We ran r2SCAN on HfIn3N4 (Pm-3m) (+1.6% (110) biaxial strain) and found that its cell volume per atom is 13 Å^3/atom.
We ran PET-OMat-S+D3(BJ) (machine-learned potential) on CdZn3S4 (P-4m2) and found that its cell volume per atom is 21 Å^3/atom.
We ran PET-MAD-S 1.6+D3(BJ) (machine-learned potential) on AlAsSiSe (P3m1) (-1% uniaxial strain along [11-20]) and found that its cell volume per atom is 23 Å^3/atom.
When ordered Ta0.5Nb0.5Si0.5Ge0.5 (Pmm2) is calculated with AM05, the cell volume per atom is 16 Å^3/atom.
We ran HSE06 on V2IrCu (P4/mmm) and found that its cell volume per atom is 13 Å^3/atom.
We ran r2SCAN on ordered In0.6Al0.4P0.4Sb0.6 (R3m) (+1.5% (0001) biaxial strain) and found that its cell volume per atom is 30 Å^3/atom.
When TaCr2C2N (Amm2) is calculated with rMS-RPBEl, the cell volume per atom is 9 Å^3/atom.
When ordered Ga0.6Al0.4P0.4Sb0.6 (R3m) is calculated with PBEsol, the cell volume per atom is 25 Å^3/atom.
When ordered Sn0.6Si0.4 (R3m) is calculated with HSE06, the cell volume per atom is 29 Å^3/atom.
We ran optB88-vdW on Sr2TeBrCl (P3m1) and found that its cell volume per atom is 34 Å^3/atom.
We ran TM on Si3Ge2Sn (I-4m2) (P = 2 GPa) and found that its cell volume per atom is 22 Å^3/atom.
When C40 chromium disilicide is calculated with r2SCAN, the cell volume per atom is 12 Å^3/atom. In experiments on it, the volume is 12.02 Å³/atom (diffraction).
We ran PBEsol on Sc2InAl3N6 (Pm) and found that its cell volume per atom is 10 Å^3/atom.
We ran PBEsol on Cs2AuScH6 (Cm) and found that its cell volume per atom is 22 Å^3/atom.
When aluminium antimonide (AlSb) (P63/mmc) is calculated with PBEsol, the cell volume per atom is 23 Å^3/atom. Experimentally, AlSb (F-43m) has a volume of 28.86 Å³/atom (diffraction).
When BaMgSbF (P4/nmm) is calculated with MS-PBEl, the cell volume per atom is 27 Å^3/atom.
When ordered Zr0.5Ti2.5WZn2 (I4/mmm) is calculated with r²SCAN+D3(BJ), the cell volume per atom is 16 Å^3/atom.
When Cs2AgGaF6 (Fm-3m) is calculated with r2SCAN, the cell volume per atom is 17 Å^3/atom.
We ran LDA on T′-lanthanum copper oxide (I4/mmm) and found that its cell volume per atom is 14 Å^3/atom. Measurements on La2CuO4 (Cmce) find a volume of 13.63 Å³/atom (diffraction).
When monoclinic diarsenic triselenide (P21/c) ([001] axis strained uniaxially by -3%) is calculated with HSE06+D3(BJ), the cell volume per atom is 24 Å^3/atom. When unstrained As2Se3 (P21/c) is measured, the volume is 25.93 Å³/atom (diffraction).
We ran r2SCAN on LaYO2 (R-3m) (at 4.5 GPa) and found that its cell volume per atom is 20 Å^3/atom.
We ran BEEF-vdW on Ta3VO10 (P1) and found that its cell volume per atom is 12 Å^3/atom.
We ran rVV10 on HfGe3S2Se6 (Pm) and found that its cell volume per atom is 24 Å^3/atom.
When CaCu2AgZn2 (P-3m1) is calculated with AM05, the cell volume per atom is 17 Å^3/atom.